Simulation summary

1. Pd4Pt2Fe4CrMn (space group P-1): GGA-PBEsol net moment 1.63 μB/atom
2. Zn6Cd2S5Te3 (space group P3m1), neutral Cd antisite on the Te site (Cd_{Te}) (site 3 of 3), calculated in a cell of 48 atoms: HSE12s calculated widest gap near the Fermi level 0.495 eV, calculated gap between filled and empty levels 0.495 eV
3. NbTaHf2C4 (space group I4/mmm), neutral Hf-site vacancy (V_{Hf}), calculated in a cell of 32 atoms: r²SCAN mean outward shift of the defect site's first shell of neighbours 0.032 Å, largest shift of a host atom 0.101 Å
4. LaCuNiGe2 (space group P4/nmm), (100) surface, 8.4 Å film: r²SCAN surface energy 1.35 J/m2
5. Mn2CoGe (space group F-43m), Rh substituting for Ge, 1 in 8: GGA-PBEsol (remark: doubtful) density of states within about 0.4 eV of the Fermi level 0.897 states/eV per atom, spin polarisation near the Fermi level 35.26 %, net spin moment of the cell 19.3 μB, largest spin moment on one atom 2.735 μB
6. AlGa5N4As2 (space group Cm), Sb substituting for N (Sb_{N}) (site 2 of 4), on 1 of 12 sublattice sites: SevenNet-l3i5+D3(BJ) (machine-learned potential) substitution energy 1.92 eV
7. YNi2Cu4 (space group I4/mmm), (101) surface, 3.8 Å film: r²SCAN work function 4.69 eV
8. Al3Cu2Ir (space group P4/mmm), neutral Al antisite on the Ir site (Al_{Ir}), 24-atom supercell, referenced to the pure elements: PET-OMat-S (machine-learned potential) defect formation energy 2.49 eV
9. CrTa7 (space group R-3m), neutral B at an interstitial site (B_{i}), 32-atom supercell, Cr-rich conditions: GGA-PBEsol defect formation energy -0.49 eV
10. CuPt6Hf (space group P4/mmm), neutral Hf-site vacancy (V_{Hf}), calculated in a cell of 32 atoms: HSE06 density of states within about 0.4 eV of the Fermi level 0.679 states/eV per atom
11. (110) Ag3La5 surface (space group P4/mmm), 10.6 Å thick film: HSEsol work function 2.93 eV
12. (010) Sc2Sr2O5 surface (space group C2/m), 6.2 Å thick film: r2SCAN+rVV10 ionization energy 4.32 eV
13. copper(II) metasilicate (space group Pmma), Sn substituting for Si (Sn_{Si}), 12.5% Sn substitution: GW (G₀W₀@HSE06) (remark: not the ground state) calculated widest gap near the Fermi level 5.082 eV, calculated gap between filled and empty levels 5.082 eV; vs measured: undoped CuSiO3 (dehydrated dioptase, R-3): band gap 3.52 eV (powder, 300 K, UV-VIS reflectance)
14. Cu2Pd5Hf (space group C2/m), neutral Pd-site vacancy (V_{Pd}) (next to 4 Hf and 8 Pd), 32-atom supercell, referenced to the pure elements: r²SCAN defect formation energy 2.12 eV
15. MnHgF6 (space group R-3), neutral F-site vacancy (V_{F}), 32-atom supercell, referenced to the pure elements: LDA (remark: doubtful: it includes the strain energy of another functional's geometry) defect formation energy 3.33 eV
16. Sn4Rh3, (100) surface slab, around 12 Å in thickness: HISS calculated band gap 0.00 eV